Calculated properties

TaSiC$_2$ (P3m1), substitutional As impurity at the C site (As$_{C}$) (site 1 of 6), 1 in 24 by r²SCAN → unit-cell parameter a 3.246 Å, c-axis lattice parameter 16.46 Å, average nearest-neighbor distance at the 4-coordinate dopant site 2.238 Å, ΔV$_{atom}$/V$_{atom}$ 2.617 %
Cd3HgTe4 (P-43m) by revTPSS → computed E$_g$ 0.46 eV [experiment: Cd0.75Hg0.25Te (alloy, F-43m): optical gap 1.15 eV (film, electrodeposited as x = 0.72, annealed at 300 C with Hg loss, optical absorption)]
(11-20)-oriented Cd$_3$S$_2$Te surface (P-3m1), 4.0 Å film by rev-vdW-DF2 → electron affinity 3.79 eV
GeSiO4 (P21), (001) surface, 14.3 Å film by HSE06@PBE → IP 9.51 eV
Sn2Si3 (C2/m) by LDA (VWN) → computed HOMO-LUMO gap 0.180 eV
CsCl-type RuTi by PET-OMat-S (machine-learned potential) → formation energy from the elements -0.75 eV/atom [experiment: formation enthalpy -154 kJ/mol, or -0.7981 eV/atom (calorimetry)]
In$_4$Ga$_3$AlN$_8$ (Cm) by LDA → computed largest E$_g$ near the Fermi energy 0.588 eV, computed HOMO-LUMO gap 0.588 eV
NaLaOSe (R3m), (11-20) surface, 8.0 Å film by PBE → surface energy σ 0.36 J m⁻²
(100)-oriented yttrium nickel borocarbide surface (I4/mmm), 5.3 Å film by PBE → mean NN distance 1.833 Å, extent of the slab's atomic coordinates along the surface normal 3.743 Å, minimum distance between any two atoms 1.450 Å
SnNbVS$_6$ (Cm) by HSE06 → net magnetic moment μ 0.22 μ_B/atom
Ni$_3$Ga$_4$ (C2/m) by PET-OMat-S (machine-learned potential) → formation energy from the elements -0.27 eV/atom
thortveitite-type indium germanate (C2/m), neutral missing O atom (v$_{O}$) (site 2 of 3), 33-atom cell, from the pure elements by PBE → defect formation enthalpy ΔH$_f$ 2.80 eV